First-principles data

Calculations on O₈Ti₃V (Immm) (+1.5% biaxial strain in the (100) plane) with HSE yield a magnetic moment of 0.1 μB per atom.
Calculations on Fe₂SiZn (P4/mmm) with GGA-PBEsol yield a magnetic moment of 0.3 μB per atom.
With HSEsol, we obtain for CuIn₂S₄V (Amm2) a magnetic moment of 0.3 μB per atom.
With LDA, we obtain for GePt₃SiTi (P6̄m2) (remark: doubtful: the smearing may have much effect on the result) a magnetic moment of 0.0 μB per atom.
Calculations on FeNiPt₂ (P4/mmm) with GGA-PBEsol yield a magnetic moment of 1.2 μB per atom.
Calculations on CaMn₂P₂ (I4/mmm) (spins ferromagnetic) with LDA yield a magnetic moment of 0.3 μB per atom.
Calculations on Mg2FeO4 (Cmmm) (spins up-up-down) with LDA yield a magnetic moment of 0.1 μB per atom.
Calculations on Al₂Ir₃Mn (P4/mmm) with GGA-PBEsol (remark: not the ground state) yield a magnetic moment of 0.7 μB per atom.
With WC, we obtain for Ti2W3O12 (Pbcn) a magnetic moment of 0.1 μB per atom.
Calculations on Co₄MoTa (P3̄m1) with r²SCAN (remark: doubtful: two programs disagree under PBEsol) yield a magnetic moment of 1.2 μB per atom.
With r²SCAN, we obtain for BaFeO₈S₂ (P3̄m1) (-1.5% uniaxial strain along [0001]) a magnetic moment of 0.3 μB per atom.
With GGA-PBEsol, we obtain for C₂CuTb (Amm2) a magnetic moment of 1.4 μB per atom.
Calculations on Sc4RhCo2Cd (R-3m) with r2SCAN+rVV10 yield a magnetic moment of 0.2 μB per atom.
With GGA-PBEsol, we obtain for Mn₇Pd₉ (I4/mmm) (-1.2% biaxial strain in the (110) plane) (remark: not the ground state) a magnetic moment of 1.9 μB per atom.
With HSE, we obtain for Ba₂NiPdSb₂ (P6̄m2) (+1.2% biaxial strain in the (0001) plane) (remark: doubtful: the cells may be in different spin or electronic states, so their differences needn't come from the stated change) a magnetic moment of 0.1 μB per atom.
Calculations on Br₂Mn (P4/nbm) with optB88-vdW yield a magnetic moment of 0.0 μB per atom.
With LDA, we obtain for O (P4₁2₁2) (at 2 GPa) a magnetic moment of 1.0 μB per atom.
Calculations on Co₂Ir₃Mo (P6̄m2) with LDA yield a magnetic moment of 0.6 μB per atom.
With GGA-PBEsol, we obtain for Co₂Fe₄Ni₃Pt (Amm2) (at 3 GPa) a magnetic moment of 1.6 μB per atom.
With WC, we obtain for InMnRh₂ (P4/mmm) a magnetic moment of 1.1 μB per atom.
Calculations on CoPd (Pmma) with GGA-PBEsol yield a magnetic moment of 1.1 μB per atom. In the lab, CoPd (alloy, Fm-3m) shows a saturation moment per atom of 1.165 μB (magnetic induction).
With GGA-PBEsol, we obtain for Fe₅Pt₄ (I4/mmm) (spins alternating (001) planes) a magnetic moment of 0.0 μB per atom.
Calculations on Te₅V (Cmcm) with PBEsol+SOC yield a magnetic moment of 0.2 μB per atom.
Calculations on Eu₄GaLi₄Sn₃ (P6₃mc) with PBE+U yield a magnetic moment of 2.5 μB per atom.